Calculated properties

| compound | symmetry | case | method | remark | result | lab value |
|---|---|---|---|---|---|---|
| Ge5Sn7 | P3m1 | - | r²SCAN | doubtful | G_VRH 32.60 GPa; VRH-averaged elastic modulus E 80.57 GPa; single-crystal elastic constant C11 97.81 GPa; single-crystal elastic constant C12 28.94 GPa; single-crystal elastic constant C13 21.04 GPa; single-crystal elastic constant C33 120.3 GPa | - |
| RhTe | P63/mmc | - | PET-OMAD-S (machine-learned potential) | - | G_VRH 36.71 GPa; VRH-averaged elastic modulus E 101.0 GPa; single-crystal elastic constant C11 179.6 GPa; single-crystal elastic constant C12 115.4 GPa; single-crystal elastic constant C13 103.0 GPa; single-crystal elastic constant C33 210.2 GPa | - |
| ordered In0.5Al0.5As0.5Sb0.5 | R3m, rhombohedral | in the InGaAsSb lattice | GGA-PBE | doubtful | G_VRH 25.49 GPa; VRH-averaged elastic modulus E 65.10 GPa; single-crystal elastic constant C11 87.29 GPa; single-crystal elastic constant C12 33.40 GPa; single-crystal elastic constant C13 25.18 GPa; single-crystal elastic constant C33 95.39 GPa | - |
| Sn | Pm-3m | at 0.5 GPa | PET-MAD-S 1.6 (machine-learned potential) | - | G_VRH 25.58 GPa; VRH-averaged elastic modulus E 64.79 GPa; single-crystal elastic constant C11 110.6 GPa; single-crystal elastic constant C12 14.02 GPa; single-crystal elastic constant C44 16.24 GPa | Sn (I41/amd) at ambient pressure: shear modulus 20 GPa; Sn (tetragonal, I41/amd) at ambient pressure: Young's modulus 49.9 GPa |
| MgGeN2 | P3m1, trigonal | - | MACE-MPA-0 (machine-learned potential) | - | G_VRH 67.70 GPa; VRH-averaged elastic modulus E 172.9 GPa; single-crystal elastic constant C11 227.2 GPa; single-crystal elastic constant C12 83.31 GPa; single-crystal elastic constant C13 68.96 GPa; single-crystal elastic constant C33 266.5 GPa | - |
| ordered SnS0.5Se0.5 | R-3m, rhombohedral | in the Pb2SSe lattice | LDA | - | G_VRH 32.50 GPa; VRH-averaged elastic modulus E 79.79 GPa; single-crystal elastic constant C11 89.80 GPa; single-crystal elastic constant C12 22.98 GPa; single-crystal elastic constant C13 33.96 GPa; single-crystal elastic constant C33 77.63 GPa | - |
| SnBr4 | P-43m, cubic | - | PET-OMat-S+D3(BJ) (machine-learned potential) | - | G_VRH 1.29 GPa; VRH-averaged elastic modulus E 3.63 GPa; single-crystal elastic constant C11 6.39 GPa; single-crystal elastic constant C12 5.99 GPa; single-crystal elastic constant C44 3.42 GPa; ν_VRH 0.401 | - |
| 3C-SiC | F-43m, cubic | - | GGA-PBEsol | - | G_VRH 185.4 GPa; VRH-averaged elastic modulus E 435.5 GPa; E − EWZ -2.34 meV atom⁻¹; ν_VRH 0.174; empirically predicted hardness HV 28.00 GPa | shear modulus 192 GPa (zinc blende (3C, beta), quoted earlier experiment), Young's modulus 400 GPa (β, ceramic), Poisson's ratio 0.19 (β), Vickers hardness 23 GPa (load 2 N) |
| Zn3Bi2S2Cl8 | C2/m, monoclinic | - | PET-OMAD-S+D3(BJ) (machine-learned potential) | - | G_VRH 16.08 GPa; VRH-averaged elastic modulus E 42.45 GPa; ν_VRH 0.320 | - |
| Li2F | P-3m1, trigonal | - | SevenNet-0 (machine-learned potential) | - | G_VRH 10.68 GPa; VRH-averaged elastic modulus E 29.38 GPa; single-crystal elastic constant C11 55.09 GPa; single-crystal elastic constant C12 30.38 GPa; single-crystal elastic constant C13 23.28 GPa; single-crystal elastic constant C33 98.39 GPa | - |
| CdZn5S4Se2 | P3m1, trigonal | - | Stillinger-Weber (force field) | - | G_VRH 33.70 GPa; VRH-averaged elastic modulus E 88.75 GPa; single-crystal elastic constant C11 125.1 GPa; single-crystal elastic constant C12 56.47 GPa; single-crystal elastic constant C13 56.23 GPa; single-crystal elastic constant C33 138.4 GPa | - |
| CeO2 | I41/amd, tetragonal | - | GGA-PBE | - | G_VRH 21.87 GPa; VRH-averaged elastic modulus E 61.85 GPa; E − E_fluorite 128.0 meV atom⁻¹ | CeO2 (Fm-3m): Young's modulus 200 GPa (ceramic, 297 K); CeO2 (cubic fluorite, Fm-3m): shear modulus 82.7 GPa (ceramic, ultrasonic shear sound speed and XRD density) |
| L12 Pt3Fe | Pm-3m, cubic | - | LDA | not the ground state; doubtful | G_VRH 102.4 GPa; VRH-averaged elastic modulus E 273.1 GPa; single-crystal elastic constant C11 370.7 GPa; single-crystal elastic constant C12 224.2 GPa; single-crystal elastic constant C44 128.2 GPa; ν_VRH 0.333 | - |
| InGe | F-43m, cubic | pressurized to 4 GPa | MACE-MPA-0 (machine-learned potential) | - | G_VRH 6.78 GPa; VRH-averaged elastic modulus E 19.52 GPa; single-crystal elastic constant C11 55.19 GPa; single-crystal elastic constant C12 52.55 GPa; single-crystal elastic constant C44 16.81 GPa | - |
| FeCo2S4 | Fd-3m | - | MACE-MPA-0 (machine-learned potential) | - | G_VRH 64.19 GPa; VRH-averaged elastic modulus E 168.8 GPa; single-crystal elastic constant C11 258.3 GPa; single-crystal elastic constant C12 98.78 GPa; single-crystal elastic constant C44 55.49 GPa; ν_VRH 0.315 | - |
| Al2AsSb | R3m | - | PET-MAD-S 1.6 (machine-learned potential) | - | G_VRH 31.86 GPa; VRH-averaged elastic modulus E 80.73 GPa; single-crystal elastic constant C11 103.1 GPa; single-crystal elastic constant C12 35.86 GPa; single-crystal elastic constant C13 31.16 GPa; single-crystal elastic constant C33 117.7 GPa | - |